C8H8Br2O2 (P21/c): calculated and measured properties

Volume. Calculations give 11.38 Å³/atom with r²SCAN+rVV10. Experiment gives 12.14 Å³/atom (298 K, diffraction).